Simulation summary

| Crystal | Symmetry | Case | observed | Method | Remark | Result |
|---|---|---|---|---|---|---|
| HfMnGe | P-62m, #189 | (10-10) surface plane, 11.3 Å thick film | - | DFT-PBEsol | - | E_surf 2.44 J/m² |
| lautite (CuAsS) | Pnma, #62 | (010) surface plane, 5.7 Å thick film | - | DFT-PBE | - | E_vac − E_VBM 4.95 eV |
| TiOCl | Pmmn, #59 | two-dimensional crystal, 2 monolayers | - | r²SCAN+D3(BJ) | doubtful: the k-mesh, or the interpolation on it, may be too coarse | mean distance to the closest neighbouring atom 2.121 Å; geometric thickness (center to center of the outermost atoms) 12.54 Å; mean interlayer spacing ⟨d⟩ 7.540 Å |
| ordered W0.5Mo0.5S2 | C2/m, #12 | - | W0.5Mo0.5S2 (alloy, 2H, P63/mmc): smallest direct gap 1.94 eV (80 K, reflectance spectroscopy) | PBE+D3(BJ) | - | theoretical Eg^dir 1.542 eV |
| InGaAlAs3 | Imm2, #44 | (010) surface plane, 4.2 Å thick film | - | PBE0@PBE | - | theoretical Eg^dir 2.731 eV |
| In2Al2PAs3 | Cm, #8 | - | - | PET-MAD-S 1.6+D3(BJ) (machine-learned potential) | - | formation energy -0.48 eV per atom |
| Mg6CdZnSe8 | Cmmm, #65 | Cu_{Mg} center (site 2 of 2), 1/12 substitution | - | DFT (LDA) | doubtful | total spin magnetic moment of the cell 0.243 μB; largest atomic spin magnetic moment 0.072 μB |
| 4H-Ge | P63/mmc, #194 | neutral V_{Ge} center (site 1 of 2), supercell of 32 atoms | - | DFT-PBEsol | - | average outward displacement of the defect's nearest neighbors -0.316 Å; largest host-atom relaxation distance 0.488 Å |